- Mg4SrEr [I-4m2]: PET-OMat-S (machine-learned potential) volume 28.1 Å³/atom
- tetragonal CdCu2GeSe4, -0.8% [100] uniaxial strain: PET-OMat-S+D3(BJ) (machine-learned potential) volume 22.8 Å³/atom
- Sn2In2Cu [Fmm2]: vdW-DF volume 26.7 Å³/atom
- CdNaKSiS2Se2 [P1]: r²SCAN+D3(BJ) volume 24.3 Å³/atom
- NbTaBi2O8 [P2]: PBEsol volume 13.1 Å³/atom
- Ag4SrBaGe2Si2 [Amm2]: HSE06 volume 21.8 Å³/atom
- Au6BSn2 [Fm-3m]: BLYP volume 20.5 Å³/atom
- AlAg [I41/amd]: PET-OMat-S (machine-learned potential) volume 16.9 Å³/atom; vs lab value: AlAg (R-3m): volume = 17.18 Å³/atom (diffraction)